## SrBaB$_{2}$S$_{5}$ (#1)
MACE-MPA-0 (machine-learned potential) results
mean atomic volume: 27 Å³ per atom

## chalcopyrite copper indium disulfide (#122), +3% equibiaxial strain in (001)
DFT-PBEsol results
mean atomic volume: 21 Å³ per atom
experiment: unstrained CuInS2 (I-42d): volume = 21.22 Å³/atom (diffraction)

## Ge$_{3}$Si$_{2}$C (#119)
BEEF-vdW results
mean atomic volume: 19 Å³ per atom

## Pb$_{5}$S$_{3}$Se$_{2}$ (#166)
r2SCAN+rVV10 results
mean atomic volume: 27 Å³ per atom

## anti-NiAs-type niobium mononitride
mBEEF results
mean atomic volume: 10 Å³ per atom
experiment: volume = 10.55 Å³/atom (diffraction)

## In4PAs2Sb (I-4)
GFN1-xTB (tight binding) results
mean atomic volume: 29 Å³ per atom

## PdNi$_{3}$Si$_{8}$ (#221)
DFT (LDA) results
mean atomic volume: 14 Å³ per atom

## Al2TeSe4 (I4/m), -2% uniaxial strain along [110]
PBEsol+D3(BJ) results
mean atomic volume: 23 Å³ per atom

## CuNbB (#189)
DFT-r2SCAN results
mean atomic volume: 11 Å³ per atom

## Zn$_{3}$Cu$_{2}$ (#166)
HISS results
mean atomic volume: 13 Å³ per atom

## alpha-dimagnesium tricarbide, -2.4% equibiaxial strain in (001)
DFT-PBEsol results
mean atomic volume: 12 Å³ per atom

## Na2PdH6 (Fm-3m), +1% uniaxial strain along [001]
optB88-vdW results
mean atomic volume: 11 Å³ per atom

## InAuCu$_{2}$ (#123)
optPBE-vdW results
mean atomic volume: 16 Å³ per atom

## Ga$_{4}$Au$_{5}$AgCa$_{2}$ (#71)
DFT-r2SCAN results
mean atomic volume: 19 Å³ per atom

## PbHg$_{3}$S$_{4}$ (#215)
TPSS results
mean atomic volume: 29 Å³ per atom

## RhAgRb$_{2}$F$_{6}$ (#225)
DFT-r2SCAN results
mean atomic volume: 16 Å³ per atom

## ZrCu$_{2}$P$_{2}$ (#164), +1.5% [0001] uniaxial strain
MS-PBEl results
mean atomic volume: 15 Å³ per atom

## SnAu$_{2}$Sc (#139)
AM05 results
mean atomic volume: 19 Å³ per atom

## Au$_{6}$TeSe$_{6}$ (#166)
DFT-HSE06 results
mean atomic volume: 24 Å³ per atom

## LiLa2NbO6 (P21/c)
DFT-HSE06 results
mean atomic volume: 13 Å³ per atom

## Ga2Se2Te (I41md)
DFT-PBEsol results
mean atomic volume: 28 Å³ per atom
experiment: volume = 28.26 Å³/atom (diffraction)

## Al$_{2}$Ga$_{3}$AsSb$_{4}$ (#44), +0.75% [010] uniaxial strain
DFT-r2SCAN results
mean atomic volume: 28 Å³ per atom

## GaNi$_{2}$Cd (#123)
r2SCAN+rVV10 results
mean atomic volume: 13 Å³ per atom

## monoclinic WO3 (P21/c), +1% uniaxial strain along [010]
DFT-r2SCAN results
remark: doubtful: the cell isn't fully relaxed
mean atomic volume: 13 Å³ per atom
experiment: unstrained WO3 (P21/c): volume = 13.24 Å³/atom (diffraction)